When Eu₃Sb₅O₁₂ (space group I4̄3m, no. 217) is calculated with DFT (PBEsol), the a-axis lattice constant is 10.84 Å, the density is 6.561 g/cc and the average nearest-neighbor distance is 2.040 Å. In the lab, it shows a = 11.036 Å (diffraction). We ran B3LYP on GeSiO₄ (space group P2₁, no. 4) ((001)-plane biaxial strain: +1.5%, cell clamped out of plane) and found that its calculated bandgap energy is 6.05 eV. We ran PBE+D3(BJ) on WMoS₂Se₂ (space group P6̄m2, no. 187) (under uniaxial strain of +1% in the [11̄00] direction) and found that its a-axis lattice constant is 3.233 Å, its lattice constant c is 12.44 Å, its density is 7.443 g/cc, its average nearest-neighbor distance is 2.467 Å, its shortest S–X distance (X in the first shell) is 2.420 Å and its longest S bond length in the first coordination shell is 2.428 Å. When InGaAl₄N₆ (space group P3m1, no. 156) is calculated with DFT (PBEsol), the calculated lowest direct bandgap is 1.414 eV. We ran WC on Mn2SSe (space group P3m1) (remark: not the ground state) and found that its Fermi velocity averaged over the Fermi surface is 1.727 10⁵ m/s and its largest single-site spin moment (m_max) is 4.328 Bohr magnetons. We ran PBE+D3(BJ) on ZrPtSe₄ (space group P2/m, no. 10) (at 6 GPa) and found that its longest Se bond length in the first coordination shell is 2.658 Å and its (V − V_0)/V_0 is -10.80 %. We ran DFT (PBEsol) on Zr₃N₂O₃ (space group Cmcm, no. 63) (under uniaxial strain of -0.5% in the [001] direction) and found that its a-axis lattice constant is 4.038 Å, its b lattice parameter is 10.60 Å, its lattice constant c is 10.52 Å, its density is 5.158 g/cc, its average nearest-neighbor distance is 2.097 Å and its shortest Zr–X distance (X in the first shell) is 2.076 Å. When NaSbF₆ (space group Fm3̄m, no. 225) (uniaxially strained by +1.6% along [110], zero transverse strain) is calculated with DFT (PBE), the CBM effective mass is 0.91 m₀. We ran PBE+U on Eu5CuSb3 (space group P63/mcm) and found that its a-axis lattice constant is 9.574 Å and its lattice constant c is 7.320 Å. We ran DFT (r2SCAN) on Lu₂Ni₂O₅ (space group Pbam, no. 55) and found that its magnetization M is 0.00 Bohr magnetons per atom. When cubic perovskite LaAlO₃ is calculated with GW (G0W0 from PBEsol), the calculated lowest direct bandgap is 5.030 eV. In the lab, LaAlO3 (R-3c) shows a band gap of 5.6 eV (single crystal, optical measurement). We ran PBE0@PBE on Rb3GaP2 (space group C2/c) (on the lattice of K3GaP2) and found that its calculated bandgap energy is 2.51 eV. We ran hybrid DFT (HSE06) on a two-dimensional structure of SnSe and found that its calculated lowest direct bandgap is 1.201 eV. When LaLuAl₂O₆ (space group I4̄2m, no. 121) is calculated with mBJ, the calculated lowest direct bandgap is 4.987 eV. When HfNF (space group F-43m) is calculated with DFT (r2SCAN), the average volume per atom is 11.2 Å3/atom. We ran MACE-MPA-0 (machine-learned potential) on a sheet of W2Se3Te (+2.25% uniaxial strain in its plane, at right angles to a shortest lattice vector, other dimensions held) and found that its strain energy is 5.578 meV/atom and its uniaxial membrane stress (negative in compression) is 2.367 N/m. We ran PET-MAD-S 1.6 (machine-learned potential) on Mg₃Hg₃Se₂Te₄ (space group P3m1, no. 156) and found that its min. optical phonon freq. at Γ (imag. as negative) is 15.65 cm^-1. We ran PBE+D3 on CuGaSSe (space group P3m1, no. 156) (ε_biax = +0.5% in the (112̄0) plane) and found that its electronic DOS in a window of about ±0.2 eV centered on the Fermi energy is 0.265 states/eV per atom and its Fermi velocity averaged over the Fermi surface is 2.373 10⁵ m/s. We ran DFT (PBE) on Pb₃SnTi₂O₉ (space group Pmm2, no. 25) (ε_biax = +3.6% in the (010) plane) and found that its CBM effective mass is 0.90 m₀. We ran rev-vdW-DF2 on W₂SeTe₃ (space group P3m1, no. 156) (ε_biax = -2.4% in the (0001) plane) and found that its average volume per atom is 23.4 Å3/atom. When bcc Ni is calculated with DFT (PBE), the average volume per atom is 10.9 Å3/atom. Experimentally, Ni (Fm-3m) has a volume of 10.94 Å³/atom (293 K, diffraction). We ran DFT (PBEsol) on NaInS₂ (space group R3̄m, no. 166) (ε_biax = +3% in the (0001) plane) and found that its strain energy is 13.76 meV/atom and its average in-plane normal stress (+ tensile, − compressive) is 3.392 GPa. When Na2MnSnTe4 (space group Cm) (+5.4% shear strain between [010] and [100]) is calculated with DFT-LDA, the electronic DOS in a window of about ±0.2 eV centered on the Fermi energy is 0.427 states/eV per atom, the spin polarization near the Fermi level is 38.37 % and the largest single-site spin moment (m_max) is 3.508 Bohr magnetons. When Sn₂S₃Se (space group P3m1, no. 156) ([112̄0]–[11̄00] shear strain: +2.25%) is calculated with PBE+D3(BJ), the strain energy is 1.604 meV/atom and the σ_shear is 0.984 GPa. When ScGaAlN3 (space group Cc) is calculated with SevenNet-0+D3(BJ) (machine-learned potential) (remark: without LO-TO splitting), the top zone-centre optical mode is 705 cm^-1. When In₂GaPSb₂ (space group Imm2, no. 44) is calculated with DFT (PBEsol), the E_f is -0.08 eV atom⁻¹. We ran DFT (PBEsol) on Cu₂CoGa (space group Fm3̄m, no. 225) and found that its largest single-site spin moment (m_max) is 0.650 Bohr magnetons. When gray As is calculated with PET-OMat-S (machine-learned potential), the isotropic shear modulus μ (Hill approximation) is 30.16 GPa, the isotropic Young's modulus in the Voigt–Reuss–Hill (VRH) scheme is 74.57 GPa, the C11 is 107.1 GPa, the C12 is 37.14 GPa, the C13 is 30.85 GPa and the C33 is 48.28 GPa. When it is measured, the Young's modulus is 39 GPa, the C11 is 130 GPa (trigonal, single crystal, 298 K), the C12 is 30.3 GPa (single crystal, ultrasonic pulse echo), the C13 is 64.3 GPa (trigonal, single crystal, 298 K) and the C33 is 58.7 GPa (trigonal, single crystal, 298 K). When Ga₃AlP₃As (space group Cm, no. 8) (ε_biax = +1.6% in the (001) plane) is calculated with DFT (PBE), the average volume per atom is 21.9 Å3/atom. When K₅CuSb₂ (space group R3̄m, no. 166) (ε_biax = -1.2% in the (0001) plane) is calculated with vdW-DF-cx, the CBM effective mass is 0.20 m₀. We ran PET-OMAD-S (machine-learned potential) on Ga₃AlN₄ (space group Pm, no. 6) (ε_biax = -0.75% in the (001) plane) and found that its strain energy is 1.477 meV/atom and its average in-plane normal stress (+ tensile, − compressive) is -2.844 GPa. We ran SevenNet-0 (machine-learned potential) on Sr₂ZrTiO₆ (space group I4/m, no. 87) and found that its energy per atom referenced to the P4/mmm structure is -35.03 meV/atom.